Simulation summary

Q: What does r²SCAN give for OsRb2F6 (Fm-3m)?
A: The volume per atom is 17.7 Å3/atom.

Q: What does PET-MAD-S 1.6 (machine-learned potential) give for Pd3MgSr3 (Cmcm)?
A: The volume per atom is 26.1 Å3/atom.

Q: What does PET-OMat-S (machine-learned potential) give for Y5CN4 (R-3m)?
A: The volume per atom is 15.1 Å3/atom.

Q: What does PET-OMAD-S (machine-learned potential) give for molybdenum disilicide (Pnma)?
A: The volume per atom is 13.9 Å3/atom.
Measurements on MoSi2 (I4/mmm) find a volume of 13.42 Å³/atom (diffraction).

Q: What does r²SCAN give for Ag2Al2TeSe3 (C2)?
A: The volume per atom is 26.0 Å3/atom.

Q: What does HSE give for Cd2Ag3CuSi2Te8 (C2)?
A: The volume per atom is 30.8 Å3/atom.

Task: estimate the r²SCAN result for AlMnSi (I4mm).
Answer: volume per atom 11.9 Å3/atom

Task: estimate the r²SCAN-L result for ZrTiFe4Zn40 (F-43m).
Answer: volume per atom 14.3 Å3/atom

Q: What does SevenNet-0 (machine-learned potential) give for Pt3CdMgSi (R3m)?
A: The volume per atom is 16.6 Å3/atom.

Task: estimate the GGA-PBEsol result for Ti3Ru4Zn (R-3m).
Answer: volume per atom 13.8 Å3/atom

Task: estimate the HISS result for V10TiHf (C2/m).
Answer: volume per atom 14.2 Å3/atom

Q: What does DFT-LDA give for Zr3Mg (Pmmn)?
A: The volume per atom is 21.1 Å3/atom.

Q: What does HISS give for Pt2CoSc (P4/mmm) (remark: doubtful)?
A: The volume per atom is 15.3 Å3/atom.

Task: estimate the r²SCAN result for Pd3NiSi2Ge2 (Pm).
Answer: volume per atom 14.8 Å3/atom

Task: estimate the MEAM (force field) result for Ni5Fe4Mn (P4/m).
Answer: volume per atom 11.5 Å3/atom

Q: What does MACE-MPA-0 (machine-learned potential) give for Sn2Pb8SeS5Te4 (Amm2)?
A: The volume per atom is 30.5 Å3/atom.

Q: What does DFT-LDA give for CoTi3Zr3S2 (P-62m)?
A: The volume per atom is 15.3 Å3/atom.

Task: estimate the DFT-LDA result for NaAgIn2Te4 (I-42m).
Answer: volume per atom 34.4 Å3/atom

Q: What does PBEsol+D3 give for SnZn2GeAs4 (C2)?
A: The volume per atom is 23.5 Å3/atom.

Task: estimate the GGA-PBEsol result for Pd2Pt3 (I4/mmm).
Answer: volume per atom 14.8 Å3/atom

Task: estimate the SevenNet-0+D3(BJ) (machine-learned potential) result for rhombohedral potassium niobium oxide (R3m).
Answer: volume per atom 13.3 Å3/atom
Experiment gives KNbO3 (P4mm) a volume of 12.98 Å³/atom (diffraction).

Task: estimate the rVV10 result for Pb2SrI6 (C2/m).
Answer: volume per atom 43.5 Å3/atom

Task: estimate the GGA-PBEsol result for CoFeMnV (F-43m) (remark: doubtful).
Answer: volume per atom 11.3 Å3/atom

Task: estimate the SevenNet-l3i5 (machine-learned potential) result for Al7GaSb2As6 (Pmm2).
Answer: volume per atom 25.6 Å3/atom

Task: estimate the r²SCAN result for Ni3Ta2 (P4/nmm).
Answer: volume per atom 13.4 Å3/atom

Task: estimate the DFT-LDA result for CaSr2AsPO8 (R3m).
Answer: volume per atom 12.3 Å3/atom

Task: estimate the r²SCAN result for Pt3Zn2Si (R-3m).
Answer: volume per atom 15.4 Å3/atom

Q: What does MACE-MPA-0 (machine-learned potential) give for Y3Co (Pnma)?
A: The volume per atom is 26.0 Å3/atom.

Q: What does PET-MAD-S 1.6 (machine-learned potential) give for Nb3Ag2 (I4/mmm)?
A: The volume per atom is 17.7 Å3/atom.

Q: What does r²SCAN+SOC give for Ga2NbTa2 (P4/mbm)?
A: The volume per atom is 16.5 Å3/atom.

Task: estimate the r²SCAN+D3(BJ) result for Nb3Te2 (I4/mmm).
Answer: volume per atom 22.2 Å3/atom

Q: What does EAM (force field) give for Ni4Co8Pd3Pt (P3m1)?
A: The volume per atom is 12.2 Å3/atom.